Calculated properties

Calculations on Sr3SnI2 (C2/c) with r²SCAN+rVV10 yield a shear modulus μ of 14 GPa and an elastic modulus (E) of 34 GPa.
With r²SCAN, with a whole hole, we obtain for CuRuO2 (P21/m) (element: O, hole: whole) a first-inflection energy of the oxygen K absorption edge with a full 1s core hole of 530.6 eV, a full-core-hole first-peak position in O 1s XAS of 532.8 eV, a full-core-hole (FCH) O 1s photoabsorption cross section at the lowest-energy peak of 1.617 Mb and an O K-edge XANES main peak position with a full core hole of 532.8 eV.
With r²SCAN+rVV10, we obtain for rhombohedral SbSiTe3 (R-3) a computed band gap of 0.72 eV. Measurements on it find a band gap of 0.6 eV (powder, optical absorption edge).
Calculations on C49 TiSi2 (Cmcm) (spin-orbit: if heavy) with DFT-r2SCAN yield an ω_ln of 32.2 meV and a product λ⟨ω²⟩ of EPC constant and mean square phonon frequency in r2SCAN, with any SOC correction of 268 meV².
With a learned potential, quasi-harmonic to first order, on a structure that the potential relaxed and DFT didn't, we obtain for cubic Zr6Co16As7 (Fm-3m) an α_c (300 K, MLIP) of 10.6 ppm/K.
Calculations on Y5RhAu9 (I4) with DFT-r2SCAN yield an electrical resistivity at 300 K of 16.9 uOhm cm.
Calculations on rhombohedral ordered Mg0.125Cd0.875Te2 (R-3) with r²SCAN+rVV10 yield a volume of 30.6 A^3/atom.
Calculations on tetragonal Be2BPN4 (I-4) with DFT-HSE06 yield a lattice thermal conductivity (LTC) along the highest-LTC direction, HSE06-BTE, 300 K of 304.13 W m⁻¹ K⁻¹.